Computed values

compound & space group & case & expt. & method & remark & result \\
\hline
monoclinic Mg1 Ni1 O4 Pd2 & #12 & - & - & PBE & - & avg. NN distance at the Mg site (6 neighbors) 2.032 Å \\
Na6CTe & P-6m2 & - & - & PET-OMat-S (machine-learned potential) & - & V/N 26.0 Å³/atom \\
Mg3ZnO4 & P-6m2 & - & - & MACE-MPA-0 (machine-learned potential) & - & V/N 11.4 Å³/atom \\
CsCl-type MgAg & - & pressure: 12 GPa & MgAg (Pm-3m) at ambient pressure: volume = 18.16 Å³/atom (diffraction) & EAM (force field) & - & V/N 17.4 Å³/atom \\
Br6 Cr1 Fe1 & - & nanosheet, both in-plane lattice constants changed by -1.6% & - & PBEsol & not the ground state & magnetization M 1.00 Bohr magnetons per atom \\
orthorhombic Ta1 Ti1 W2 & #47 & - & - & PBE & - & near-Fermi-level density of states (DOS, window half-width ≈ 0.2 eV) 1.213 states/eV per atom; average v$_F$ 4.526 10⁵ m/s \\
WMoSTe3 & P3m1 & -1% uniaxial strain along [1-100] & - & rVV10 & - & mean lateral strain ε$_{lat}$ 0.210 % \\
NiAg & P-6m2 & - & - & PBE & - & V/N 14.4 Å³/atom \\
Bi & C2/m & - & Bi (R-3m): density = 9.747 g/cm³ (at STP) & PBE & - & cell length a 7.060 Å; lattice constant b 6.170 Å; c lattice constant 3.398 Å; ρ$_{calc}$ 10.19 g/cm^3; mean NN distance 3.203 Å; conventional-cell β 113.0 degrees \\
titanium(III) nitride (TiN) & - & - & - & PBEsol & - & near-Fermi-level density of states (DOS, window half-width ≈ 0.2 eV) 0.403 states/eV per atom; average v$_F$ 7.316 10⁵ m/s \\
tetragonal As1 Ni2 Sb1 Zn2 & #99 & uniaxial strain ε = -1% along [001] & - & PBEsol & - & calculated energy gap 0.00 eV \\
orthorhombic Co1 Mn1 Ni1 Pd1 & #47 & (100) biaxial strain, ε = -1% & - & PBE & - & d$_{max}$ from Mn to its first coordination shell 2.621 Å; lattice strain perpendicular to the (100) planes 1.316 % \\
Sr4WFe3O12 & P4/mmm & - & - & PBEsol & - & near-Fermi-level density of states (DOS, window half-width ≈ 0.4 eV) 0.274 states/eV per atom; spin polarisation near the Fermi level -33.21 %; largest single-site spin moment (m$_{max}$) 3.311 μ_B \\
orthorhombic Al1 As1 In1 Sb1 & #25 & - & - & PBE & - & ρ$_{calc}$ 4.737 g/cm^3; mean NN distance 2.617 Å; cell length a 4.348 Å; lattice constant b 4.397 Å; c lattice constant 6.206 Å; avg. NN distance at the Al site (4 neighbors) 2.613 Å \\
B2 ZrPd & #221 & - & - & PBE & - & ρ$_{calc}$ 8.720 g/cm^3; mean NN distance 2.902 Å; cell length a 3.351 Å; avg. NN distance at the Pd site (8 neighbors) 2.902 Å \\
KAg3Li4S4 & P-43m & - & - & PBE & doubtful: the cell is unstable against strain in DFT & elastic stiffness coefficient c$_{11}$ 66.31 GPa; elastic stiffness coefficient c$_{12}$ 31.68 GPa; elastic stiffness coefficient c$_{44}$ -19.06 GPa \\